Formula & Symmetry & System & Method & Remark & Result & experiment \\
\hline
Ga$_{2}$Se$_{2}$Te & I4$_{1}$md, tetragonal & -0.5% uniaxial strain along [001] & r²SCAN+SOC & - & calculated band gap 1.95 eV & - \\
Pt$_{2}$CuAl & Pmmm, orthorhombic & - & HISS & - & density of states within about 0.2 eV of the Fermi level 0.168 states/eV per atom; energy relative to the I4/mmm structure 24.68 meV/atom & - \\
Mg5ScPd3Zn3 & Imm2 & - & PBEsol & - & formation energy -0.43 eV per atom & - \\
IrIn2 & Fm-3m & - & optB88-vdW & - & density of states within about 0.2 eV of the Fermi level 0.507 states/eV per atom; mean Fermi velocity 8.078 10⁵ m/s; shear modulus (Hill average) 26.91 GPa; Young's modulus (Hill average) 74.36 GPa; elastic constant C11 140.3 GPa; elastic constant C12 86.82 GPa & - \\
Ga$_{2}$AlN$_{3}$ & Imm2, orthorhombic & +2% biaxial strain in the (001) plane, other dimensions held & HSE06 & - & calculated band gap 3.48 eV & Ga2AlN3 (alloy, P63mc): band gap 4.09 eV (film, photoluminescence peak) \\
Ti3AlCN & P-3m1 & - & PET-OMAD-S (machine-learned potential) & without LO-TO splitting & highest zone-center phonon 678 cm⁻¹ & - \\
RbNaTeCl$_{6}$ & P312, trigonal & -1.2% uniaxial strain along [1-100] & r2SCAN & - & lattice constant a 6.952 Å; lattice constant c 7.131 Å; density 2.475 g/cm³; mean distance to the nearest neighbour 2.667 Å; shortest distance from Na to its first shell of neighbours 2.782 Å; longest distance from Na to its first shell of neighbours 2.790 Å & - \\
Sr3CaPt6Zn2 & R3m & - & PBEsol & - & bulk modulus 115 GPa & - \\